| formula | space group | method | computed least direct gap [eV] | measured |
|---|---|---|---|---|
| Bi4Si3O12 | I-43d | DFT (r2SCAN) | 4.63 | optical gap 4.35 eV (single crystal, transmission cut-off wavelength) |
| K2Sc2GeS5 | R3m | hybrid DFT (HSE06) | 2.69 | - |
| RhPSe | Pmn2_1 | hybrid DFT (HSE06) | 1.57 | - |
| TlHg2SbTe4 | R-3m | hybrid DFT (HSE06) | 0.83 | - |